Simulation summary

ordered BaIn₃.₅Ga₀.₅ in P4̄m2, tetragonal by r2SCAN meta-GGA → atomic volume 29.5 Å^3/atom
FeAsO₄ in Pmn2₁, orthorhombic by r2SCAN+U → atomic volume 11.1 Å^3/atom [observed: FeAsO4 (P21/c): volume 12.36 Å³/atom (diffraction)]
HfNb₅Mo₄ in P4/mmm, tetragonal by r2SCAN meta-GGA → atomic volume 17.3 Å^3/atom
IrInGe in P4/nmm by r2SCAN meta-GGA → atomic volume 19.1 Å^3/atom
CaPd₆Bi in P4/mmm, tetragonal by r2SCAN meta-GGA → atomic volume 17.1 Å^3/atom
Sc4SnGeC2 in P-6m2 by r2SCAN meta-GGA → atomic volume 17.4 Å^3/atom
TiCuIn in Cmcm by r2SCAN meta-GGA → atomic volume 16.4 Å^3/atom
La5ZnGa4 in P4/mmm by r2SCAN meta-GGA → atomic volume 26.8 Å^3/atom
NaBa₃NpO₆ in R3̄c, rhombohedral by r2SCAN+U → atomic volume 17.8 Å^3/atom
MnFeGe in Pmmn by r2SCAN meta-GGA → atomic volume 13.8 Å^3/atom
TaNi12Si3 in P4/mmm by r2SCAN meta-GGA → atomic volume 10.8 Å^3/atom
Ca2Au3Zn4Sn in P-4m2 by r2SCAN meta-GGA → atomic volume 20.5 Å^3/atom
UAu2 in P6/mmm by r2SCAN meta-GGA → atomic volume 20.9 Å^3/atom [observed: volume 20.31 Å³/atom (diffraction)]
InAl₈ in I4/mmm, tetragonal by r2SCAN meta-GGA → atomic volume 17.0 Å^3/atom
Ca₂GdBiO₆ in R3, rhombohedral by r2SCAN meta-GGA → atomic volume 14.5 Å^3/atom
PON3F2 in P-1 by r2SCAN+rVV10 → atomic volume 13.3 Å^3/atom
La4PtSeS2 in P2/m by r2SCAN+rVV10 → atomic volume 26.7 Å^3/atom
Sr₂ScGaO₅ in Cmc2₁, orthorhombic by r2SCAN meta-GGA → atomic volume 13.6 Å^3/atom
Mg₁₄NbCu in P6̄m2, hexagonal by r2SCAN meta-GGA → atomic volume 20.9 Å^3/atom
Y₂MgNiO₆ in P2₁/c, monoclinic by r2SCAN+U → atomic volume 10.7 Å^3/atom
KIr₂O₆ in P3̄1m, trigonal by r2SCAN meta-GGA → atomic volume 15.3 Å^3/atom
BaFe4Ti2O11 in C2/c by r2SCAN+U → atomic volume 11.1 Å^3/atom
Zr2Ag in I4/mmm by r2SCAN meta-GGA → atomic volume 21.3 Å^3/atom [observed: volume 21.08 Å³/atom (diffraction)]
Bi₃O₂(AsO₄)₂ in P1̄, triclinic by r2SCAN meta-GGA → atomic volume 14.0 Å^3/atom [observed: volume 14.34 Å³/atom (diffraction)]
LiCo2TeO6 in P1 by r2SCAN+U → atomic volume 10.5 Å^3/atom
ordered Ba₀.₅Sr₀.₅ZnIn in P3̄m1, trigonal by r2SCAN meta-GGA → atomic volume 29.0 Å^3/atom
Ca₂Pt₃Sn₅ in Cmc2₁, orthorhombic by r2SCAN meta-GGA → atomic volume 22.0 Å^3/atom
Y4RhS3 in Cmmm by r2SCAN meta-GGA → atomic volume 22.0 Å^3/atom
AgBSe₂ in Cc, monoclinic by r2SCAN meta-GGA → atomic volume 23.3 Å^3/atom
KLi₂ReBr₈ in P1̄, triclinic by r2SCAN+rVV10 → atomic volume 28.0 Å^3/atom
La2MgGaN in P4/mmm by r2SCAN meta-GGA → atomic volume 22.8 Å^3/atom
Ni₆InTe₂ in I4mm, tetragonal by r2SCAN meta-GGA → atomic volume 15.1 Å^3/atom